Computed values

| compound | space group | system | method | remark | result | experimental value |
|---|---|---|---|---|---|---|
| diamond-cubic Ge | Fd-3m | - | WC+SOC | - | density of states within about 0.2 eV of the Fermi level 0.024 states/eV per atom | - |
| MgZnO2 | Cm | +0.75% uniaxial strain along [100] | PET-OMAD-S (machine-learned potential) | - | volume 11.9 Å³ per atom | - |
| NaCl-type barium sulfide | - | - | PET-MAD-S 1.6 (machine-learned potential) | - | volume 33.1 Å³ per atom | volume 32.58 Å³/atom (diffraction) |
| NiV2O6 (nickel metavanadate) | - | freestanding sheet, biaxial in-plane strain ε = +0.5% | SevenNet-l3i5 (machine-learned potential) | - | energy relative to the unstrained cell 0.204 meV/atom; mean in-plane stress, positive in tension 0.382 N/m | - |
| CO2 (carbon dioxide) | P3221, No. 154 | - | GGA-PBEsol | - | energy relative to the P6222 structure -153.8 meV/atom | - |
| As2Cl2TaW | P-6m2, No. 187 | - | r2SCAN+D3(BJ) | - | volume 18.9 Å³ per atom | - |
| C14 ZrMn2 | P63/mmc | spins ferromagnetic | GGA-PBEsol | - | volume 13.8 Å³ per atom | - |
| B8N7P | Fmm2, No. 42 | - | GFN1-xTB (tight binding) | doubtful | hole mass (harmonic mean over directions) 0.691 m_e | - |
| CoMnNi | P3m1, No. 156 | +3% (0001) biaxial strain | MEAM (force field) | - | energy relative to the unstrained cell 17.61 meV/atom; mean in-plane stress, positive in tension 7.787 GPa | - |
| Ba3MnSi3 | Cmce | - | GGA-PBE | - | formation energy -0.18 eV per atom | - |
| AlIn2PSb2 | I-4m2, No. 119 | - | HSE06@PBE | - | calculated smallest direct gap 0.820 eV | - |
| MoO6W | Amm2, No. 38 | [010]–[001] shear strain: +2.25% | GGA-PBE | doubtful | hole mass (harmonic mean over directions) 1.625 m_e | - |
| CuSn6Ti10 | P-31m, No. 162 | [1-100]–[11-20] shear strain: +3% | GGA-PBEsol | - | density of states within about 0.4 eV of the Fermi level 0.966 states/eV per atom; energy relative to the unstrained cell 1.889 meV/atom; shear stress 1.272 GPa | - |
| AlB7N8 | P-6m2 | at 1.5 GPa | optB88-vdW | - | calculated smallest direct gap 2.492 eV | - |
| AgI4In | P-3m1, No. 164 | - | MACE-MPA-0 (machine-learned potential) | doubtful: it includes the strain energy of another functional's geometry | formation energy -0.41 eV per atom | - |
| Cd2GeO6Sn | R3, No. 146 | lattice parameters set to Zn2SnGeO6 values | SevenNet-l3i5+D3(BJ) (machine-learned potential) | - | shear modulus (Hill average) 66.22 GPa; Young's modulus (Hill average) 182.8 GPa; elastic constant C11 402.8 GPa; elastic constant C12 268.6 GPa; elastic constant C13 189.3 GPa; elastic constant C33 278.0 GPa | - |
| cubic perovskite SrFeO3 | Pm-3m | - | PBE+U | - | density of states within about 0.2 eV of the Fermi level 0.140 states/eV per atom; spin polarisation near the Fermi level 63.90 %; largest spin moment on one atom 3.725 μB | ordered moment 2.96 μB (for Fe, at 2 K, by neutron diffraction, on a single crystal) |
| Au2CsO4Rb | Amm2, No. 38 | - | GGA-PBE | - | calculated band gap 1.56 eV | - |
| cuprite (copper(I) oxide) | - | (111) biaxial strain, ε∥ = +3%, ε⊥ = 0 | PBE+D3(BJ) | - | calculated band gap 0.36 eV | unstrained Cu2O (Pn-3m): band gap 2.0 eV (bulk) |
| ScGaN2 | P3m1 | - | PET-OMat-S (machine-learned potential) | - | volume 13.2 Å³ per atom | - |
| BiSb3Te6 | - | freestanding sheet, biaxial in-plane strain ε = +3% | HSE06@PBE | doubtful: the k-points may have missed a band edge, or a crossing of bands | ionization energy 5.38 eV | - |
| Al2LaO6Y | I-42m, No. 121 | +2.4% (001) biaxial strain | GGA-PBE | doubtful | hole mass (harmonic mean over directions) 2.216 m_e | - |
| Hg3P2 (mercury(II) phosphide) | Pn-3m, No. 224 | - | LAK | doubtful: it includes the strain energy of another functional's geometry | formation energy 0.76 eV per atom | - |
| MoS4W | - | freestanding sheet, biaxial in-plane strain ε = -1% | GFN1-xTB (tight binding) | without LO-TO splitting | highest zone-center phonon 439 cm⁻¹ | - |
| AlN4Sc3 | C2/m, No. 12 | [100]–[010] shear strain: +4.5% | r2SCANh | - | calculated smallest direct gap 2.426 eV | - |
| C15 Fe2Y | - | -1.5% (111) biaxial strain | CHGNet 0.3.0 (machine-learned potential) | - | energy relative to the unstrained cell 3.606 meV/atom; mean in-plane stress, positive in tension -2.282 GPa | - |
| NbPt2Te6 | C2/m, No. 12 | - | GGA-PBEsol | - | density of states within about 0.2 eV of the Fermi level 0.588 states/eV per atom | - |
| CoNi3Si8 | C2/m, No. 12 | +1% (100) biaxial strain | GGA-PBEsol | - | volume 13.0 Å³ per atom | - |
| Ge3Si3Sn2 | Cm, No. 8 | uniaxially strained by +0.5% along [100] | GGA-PBE | - | lattice constant a 13.82 Å; lattice constant b 4.150 Å; lattice constant c 7.196 Å; density 4.407 g/cm³; mean distance to the nearest neighbour 2.485 Å; shortest distance from Ge to its first shell of neighbours 2.394 Å | - |
| HfO4Zr | P-4m2, No. 115 | uniaxially strained by +3.6% along [110] | GGA-PBE | - | lattice constant a 3.655 Å; lattice constant c 5.238 Å; density 7.927 g/cm³; mean distance to the nearest neighbour 2.083 Å; shortest distance from Zr to its first shell of neighbours 2.088 Å; longest distance from Zr to its first shell of neighbours 2.088 Å | - |
| SnSi4C5 | Imm2 | -0.5% biaxial strain in the (001) plane | GFN1-xTB (tight binding) | - | volume 11.5 Å³ per atom | - |
| MoSSe | P-6m2, No. 187 | (0001) biaxial strain, ε∥ = -2.25%, ε⊥ = 0 | HSE | - | calculated band gap 1.28 eV | MoSSe (P3m1): optical gap 1.68 eV (film, 1 layer, photoluminescence) |